{"compound": "rutile (titanium dioxide)", "lab value": "volume = 10.41 Å³/atom (diffraction)", "method": "DFT (LDA)", "mean atomic volume [Å^3/atom]": 10.1}
{"compound": "VZn3", "space_group": "Pm-3m", "system": "Zn_V[0] defect, calculated in a cell of 32 atoms", "method": "WC", "density of states within about 0.4 eV of the Fermi energy [states/eV per atom]": 0.488}
{"compound": "FeOCl-type hafnium nitride chloride", "system": "2D sheet, 1 ML", "method": "optB88-vdW", "electron effective mass m* [m0]": 0.37}
{"compound": "GaAlPSb", "space_group": "R3m", "system": "Zn_Al defect, 1 in every 7 substituted", "method": "PBEsol+D3", "remark": "doubtful: it includes the strain energy of another functional's geometry", "energy of substitution [eV]": 0.14}
{"compound": "Hf2TaNbRe2", "space_group": "C2/m", "method": "DFT-PBE", "mean atomic volume [Å^3/atom]": 18.7}
{"compound": "PdNiInSb", "system": "(100)-oriented slab, thickness ≈ 7 Å, indices referred to the ordered cell", "method": "optB86b-vdW", "density of states within about 0.2 eV of the Fermi energy [states/eV per atom]": 0.441}
{"compound": "wurtzite boron phosphide(11-20) slab", "system": "8.0 Å thick layer", "method": "DFT-PBEsol", "conduction band minimum below the vacuum level [eV]": 4.63}
{"compound": "Cd4S3Se(11-20) slab", "space_group": "P3m1", "system": "6.4 Å thick layer", "method": "DFT-PBE", "conduction band minimum below the vacuum level [eV]": 4.10}
{"compound": "chalcopyrite silver indium selenide", "space_group": "I-42d", "system": "Cu_i[0] defect, 32-atom supercell, elemental reference states", "method": "PW91", "remark": "doubtful: it includes the strain energy of another functional's geometry", "defect formation energy [eV]": 1.40}
{"compound": "WMoSSe3", "space_group": "P3m1", "system": "neutral Se vacancy (site 2 of 3), 24-atom cell", "method": "DFT (LDA)", "calculated maximum bandgap in the neighbourhood of the Fermi energy [eV]": 0.540, "calculated occupied-unoccupied gap [eV]": 0.540}
{"compound": "CoPt", "system": "(001)-oriented slab, thickness ≈ 9 Å, indexed as {311} in the underlying cubic cell, Ni substituted for the outermost Pt", "method": "DFT (LDA)", "density of states within about 0.2 eV of the Fermi energy [states/eV per atom]": 1.409, "spin polarization near the Fermi level [%]": -72.64, "largest local magnetic moment (spin contribution) [Bohr magnetons]": 1.768}
{"compound": "W2MoSi6", "space_group": "C222", "system": "Mo_W[0] defect, 36-atom supercell, elemental reference states", "method": "DFT-PBE", "defect formation energy [eV]": -0.59}
{"compound": "silicon pyrophosphate (SiP2O7)", "space_group": "P2_1/c", "method": "MACE-MPA-0 (machine-learned potential)", "heat of formation [eV/atom]": -2.40}
{"compound": "lithium arsenide (Li3As)", "space_group": "P6/mmm", "system": "Hg_Li defect (2-fold site), 1 in every 24 substituted", "method": "DFT-PBE", "energy of substitution [eV]": 1.09}
{"compound": "Nb", "space_group": "Im-3m", "method": "DFT-r2SCAN", "density of states within about 0.2 eV of the Fermi energy [states/eV per atom]": 1.459, "mean Fermi speed [10⁵ m/s]": 5.831}
{"compound": "Ni2Cu(11-20) slab", "space_group": "P-3m1", "system": "5.0 Å thick layer", "method": "DFT (LDA)", "E_vac − E_F [eV]": 4.39}